Hf2TiRh3 (space group P4/mmm) by LDA -> density of states within about 0.2 eV of the Fermi level 0.964 states/eV per atom
Ge2Si2C (space group R3m) by r²SCAN -> density of states within about 0.2 eV of the Fermi level 0.101 states/eV per atom
BaLa2Hg3 (space group P4/mmm) by HSE06 -> theoretical band gap 0.00 eV
ordered Ba0.5Sr1.5MgAsP (space group Cm) by WC (remark: doubtful: it includes the strain energy of another functional's geometry) -> energy of mixing from BaSr3Mg2As4 and BaSr3Mg2P4 in the Cm structure -4.876 meV/atom
SrO3 (space group Aea2), on the lattice of CaO3 by LDA -> theoretical smallest direct gap 2.224 eV
Pb3SSe2 (space group P-3m1) by TASK (remark: doubtful) -> mean electron mass 0.19 m_e
A15 V3Ir (space group Pm-3n), under uniaxial strain of -3% in the [001] direction by r2SCAN+SOC -> density of states within about 0.2 eV of the Fermi level 0.551 states/eV per atom, energy relative to the unstrained cell 17.06 meV/atom, uniaxial stress, positive in tension -13.67 GPa
Mg2Sb2Se3SI2 (space group Cm) by HSE06 -> theoretical band gap 1.93 eV
orthorhombic InVO4 by HSE06 -> lattice constant a 5.720 Å, lattice constant b 8.582 Å, lattice constant c 6.661 Å, density 4.668 g/cm³, mean distance to the nearest neighbour 1.766 Å, shortest distance from O to its first shell of neighbours 1.643 Å; vs measured: a = 5.765, b = 8.542, c = 6.592 Å (on the paper's own axes); InVO4 (phase not stated): density = 4.61 g/cm³ (crystalline phase)
InGaAlAs3 (space group Pmm2) by r²SCAN -> mean electron mass 0.07 m_e
Ta2TiB6 (space group P6/mmm) by mBEEF -> density of states within about 0.2 eV of the Fermi level 0.242 states/eV per atom
MgCrCl6 (space group R-3) by HSE06 -> volume 21.7 Å³/atom
Nb6VPt (space group Pm-3) by r²SCAN -> energy of formation -0.23 eV/atom
NaMg2AlS4 (space group I-42m) by PBEsol -> mean electron mass 0.27 m_e
SrFe2C2 (space group I4/mmm) by SCAN (remark: doubtful: it includes the strain energy of another functional's geometry) -> energy of formation 0.04 eV/atom
TiPtSe3Te (space group P3m1) by rVV10 -> bulk modulus 44 GPa
β-MoB (space group Cmcm), +1.6% isotropic strain within the (001) plane by PBEsol -> lowest optical phonon at the zone centre (negative if imaginary) 182.3 cm⁻¹
K2LiScI2Br4 (space group I4/m) by r²SCAN -> lowest optical phonon at the zone centre (negative if imaginary) 14.37 cm⁻¹, mean electronic relative permittivity 3.467, long-wavelength refractive index (mean over directions) 1.862, birefringence (extraordinary less ordinary index) 0.049
Cs2K2OAt2 (space group I4/mmm) by LDA (remark: doubtful) -> mean electronic relative permittivity 3.454, long-wavelength refractive index (mean over directions) 1.858
ScAuAg (space group I4mm), +2% uniaxial strain along [110], other dimensions held by r²SCAN -> density of states within about 0.2 eV of the Fermi level 0.359 states/eV per atom, mean Fermi velocity 5.688 10⁵ m/s, energy relative to the unstrained cell 4.573 meV/atom, uniaxial stress, positive in tension 3.929 GPa
CaHfO3 (space group R-3) by r2SCAN+D3(BJ) -> energy of formation -3.67 eV/atom; vs measured: CaHfO3 (Pnma): formation enthalpy = -433 kcal/mol (298 K)
ScTiCo4 (space group F-43m) by PBEsol -> lowest optical phonon at the zone centre (negative if imaginary) 107.1 cm⁻¹
Zn3InAlS6 (space group R3m) by PET-OMAD-S+D3(BJ) (machine-learned potential) -> elastic constant C44 17.66 GPa, Poisson's ratio (Hill average) 0.336
Ta3W (space group Fm-3m), in the V3W lattice by r²SCAN (remark: without LO-TO splitting) -> top optical phonon 259 cm-1